Computed values

| Compound | Space group | Case | Functional | Volume [Å³ per atom] | measured |
|---|---|---|---|---|---|
| Sn3(PO4)Br3 | No. 146 | - | r2SCAN+rVV10 | 24.4 | - |
| rhombohedral BaTiO3 | No. 160 | - | r2SCAN meta-GGA | 13.0 | volume 12.83 Å³/atom (diffraction) |
| Nb3Co2Ni4Ga3 | P-3m1 | no spin | DFT (PBE) | 13.3 | - |
| Th3Fe | No. 62 | - | DFT-LDA | 24.7 | - |
| YC2O4Cl3 | C2/m | - | r2SCAN+rVV10 | 20.6 | - |
| Aurivillius-phase BaBi2Ta2O9 | No. 139 | - | HSE06 hybrid DFT | 13.7 | volume 14.09 Å³/atom (diffraction) |
| TlCr(SO4)2 | No. 164 | - | r2SCAN meta-GGA | 15.0 | - |
| Rb2CuInBr6 | R3 | - | r2SCAN+rVV10 | 31.3 | - |
| BaMgZnP2 | P3m1 | - | LAK | 24.2 | - |
| B20 NiSi | No. 198 | - | r2SCAN meta-GGA | 11.1 | NiSi (Pnma): volume 12.10 Å³/atom (diffraction) |
| Mn2PdBi2 | No. 186 | - | r2SCAN meta-GGA | 22.9 | - |
| HfRhAu | No. 129 | - | r2SCAN meta-GGA | 17.3 | - |